Calculated properties

At the PBEsol level, a neutral Al vacancy defect (next to 4 Al, 2 Ir and 8 Sc) in Sc-Ir-Al compound Sc4IrAl3 (space group Pmmm) (32-atom cell, chemical potentials of the pure elements) shows an E_form of 1.38 eV.

At the HISS level, a (110) slab of Pt-In compound PtIn5 (space group I4/mcm) (thickness t = 10.5 Å) shows a density of states within about 0.2 eV of the Fermi energy of 0.366 states/eV per atom.

At the PBEsol level, Sn replacing Bi in copper bismuth selenide Cu3BiSe4 (space group I-42m) (substituted fraction x = 1/4) shows a density of states within about 0.4 eV of the Fermi energy of 0.519 states/eV per atom.

At the SOGGA level, Sc4CSe3 (space group Cmmm) shows a density of states within about 0.4 eV of the Fermi energy of 0.366 states/eV per atom.

According to LDA, a (110) slab of Ti-Cr-Zn compound Ti2CrZn (space group P4/mmm) (thickness t = 10.8 Å) has a WF of 4.63 eV.

At the r2SCAN+D3(BJ) level, Sn2PtS2Se4 (space group Cm) shows a CBM effective mass of 0.38 m0.

At the HSE06 level, Cl replacing N (next to 6 Hf) in Hf3ZrCN2 (space group R3m) (substituted fraction x = 1/8) shows a density of states within about 0.4 eV of the Fermi energy of 0.337 states/eV per atom.

At the v2-sregTM level, Tl replacing Cd in chalcopyrite cadmium silicon diarsenide (dopant: Tl, 12.5%) shows a calculated largest Eg near the Fermi energy of 0.456 eV and a calculated electronic gap between occupied and empty levels of 0.000 eV. Measurements on undoped CdSiAs2 (I-42d) find a band gap of 1.55 eV.

According to HSE12s, a (100) film of SrRhZn (about 9 Å thick (on the ordered crystal's own axes)) (remark: doubtful) has a density of states within about 0.2 eV of the Fermi energy of 0.280 states/eV per atom.

At the HSE06 level, the lithium silver bismuth selenide LiAgBi2Se4 (space group P2/m) shows a calculated largest Eg near the Fermi energy of 0.860 eV and a calculated electronic gap between occupied and empty levels of 0.860 eV.

According to SCAN+rVV10, Cd5SSe4 (space group I-4m2) has a harmonic average of the effective mass of holes over crystal directions of 0.239 m0.

According to r²SCAN, iridium(0001) (space group P6_3/mmc) (thickness t = 15.5 Å) has a density of states within about 0.2 eV of the Fermi energy of 1.219 states/eV per atom.

At the AM05 level, Pt substituting for Co in MgLaCoAl2 (space group P4/mmm) (1 in 8) shows a density of states within about 0.4 eV of the Fermi energy of 0.436 states/eV per atom.

According to PBEsol, the titanium niobium germanide TiNb2Ge6 (space group C222) (remark: without LO-TO splitting) has a top zone-centre optical mode of 286 1/cm.

At the mBEEF level, neutral Al on the Sb site (6-fold site) in In5AlAs3Sb3 (space group Amm2) (24-atom cell, chemical potentials of the pure elements) (remark: doubtful: it includes the strain energy of another functional's geometry) shows an E_form of 0.71 eV.

At the rev-vdW-DF2 level, a (100) slab of magnesium zinc nitride Mg2ZnN2 (space group C2/m) (thickness t = 18.5 Å) (remark: doubtful: it includes the strain energy of another functional's geometry) shows a surface energy of 1.26 J m-2.